Calculated properties

Calculations on Cu₂InAlO₄ (space group P3̄m1) with MACE-MPA-0 (machine-learned potential) yield a frequency of the lowest Γ-point optical mode (negative values denote imaginary frequencies) of 48.40 cm^-1.
Calculations on Fe₃Au₃O₈ (space group R32) (-3% isotropic strain within the (0001) plane) with DFT (PBEsol) yield a net magnetization of 0.57 μ_B/atom.
With HSE03, we obtain for HfZrSi₂O₈ (space group I4̄m2) a calculated E_g^dir of 6.758 eV.
Calculations on VSnTe4 (space group P3m1) with PBE+D3(BJ) yield a formation enthalpy of -0.13 eV/atom.
Calculations on GaVS₄ (space group Cmmm) (under an applied pressure of 6 GPa) with MACE-MPA-0 (machine-learned potential) yield a mean atomic volume of 17.4 A^3/atom.
Calculations on Cd₂AsH (space group P4/mmm) with DFT (PBE) yield a formation enthalpy of 0.17 eV/atom.
Calculations on defect chalcopyrite ZnGa₂Se₄ (space group I4̄) (+1% isotropic strain within the (001) plane) with DFT (PBEsol) yield a harmonic mean of the directional hole effective masses of 0.274 m0, an energy difference ΔE with respect to the unstrained lattice of 0.726 meV/atom and a half-trace of the in-plane stress tensor (compression negative) of 0.581 GPa.
Calculations on PbMg₄Se₅ (space group Imm2) with vdW-DF2 (remark: doubtful) yield a harmonic mean of the directional hole effective masses of 2.061 m0.
Calculations on W3Ti2 (space group C2/m) with DFT (PBEsol) yield a mean atomic volume of 15.6 A^3/atom.
With r2SCAN meta-GGA, we obtain for HfZr₂N₃ (space group P3̄m1) a formation enthalpy of -1.95 eV/atom.
Calculations on CuAu-type CuInTe₂ (under an applied pressure of 2 GPa) with DFT (PBEsol) yield a bulk modulus B_0 of 61 GPa. In experiments on CuInTe2 (I-42d) at ambient pressure, the bulk modulus is 36 GPa.
Calculations on Hf₂SiGe (space group Pmmm) (in the unit cell of Ti₂SiGe) with LDA+SOC yield an electronic density of states near the Fermi level (within about 0.2 eV) of 0.331 states/eV per atom.
Calculations on Hf₃W₃Al₂C₄ (space group P3m1) with DFT-LDA yield an electronic density of states near the Fermi level (within about 0.4 eV) of 0.405 states/eV per atom.
With PET-OMat-S (machine-learned potential), we obtain for CdTe a mean atomic volume of 36.4 A^3/atom. Measurements on CdTe (F-43m) find a volume of 34.01 Å³/atom (diffraction).
With DFT (PBE), we obtain for PbTi₂GeO₆ (space group P4mm) (remark: doubtful: it includes the strain energy of another functional's geometry) a formation enthalpy of -2.24 eV/atom.
Calculations on InGa₄P₅ (space group I4̄m2) with DFT (PBEsol) yield a calculated E_g^dir of 1.315 eV.
Calculations on Pb₇Sn (space group P3m1) with r2SCAN meta-GGA yield a mean atomic volume of 41.1 A^3/atom.
With SevenNet-l3i5 (machine-learned potential), we obtain for Hf₂Zr₃TaN₆ (space group P3m1) (biaxially strained by -4.5% in the (0001) plane, cell otherwise fixed) an energy difference ΔE with respect to the unstrained lattice of 104.4 meV/atom and a half-trace of the in-plane stress tensor (compression negative) of -34.91 GPa.
Calculations on MnCo (space group R-3m) (+2% uniaxial strain along [11-20], other dimensions held) with MEAM (force field) yield an energy difference ΔE with respect to the unstrained lattice of 3.656 meV/atom and a tension-positive uniaxial stress of 4.947 GPa.
With HSE06@PBE, we obtain for h-MgO (space group P6₃/mmc) (-2.4% isotropic strain within the (112̄0) plane) a calculated E_g^dir of 5.026 eV. In experiments on unstrained MgO (Fm-3m), the band gap is 7.83 eV.
Calculations on CoNiGe2 (space group Pmn21) with r2SCAN meta-GGA (remark: doubtful: it includes the strain energy of another functional's geometry) yield a formation enthalpy of -0.19 eV/atom.
With DFT (PBE), we obtain for TiAl₂ (space group Cmmm) (-2.4% isotropic strain within the (001) plane) a frequency of the lowest Γ-point optical mode (negative values denote imaginary frequencies) of 229.3 cm^-1.
With DFT (PBEsol), we obtain for Ta₃NbO₁₀ (space group Pm) (remark: doubtful: it includes the strain energy of another functional's geometry) a formation enthalpy of -2.90 eV/atom.
Calculations on CdZnTe₂ (space group P3m1) with DFT (PBE) yield a mean atomic volume of 32.5 A^3/atom.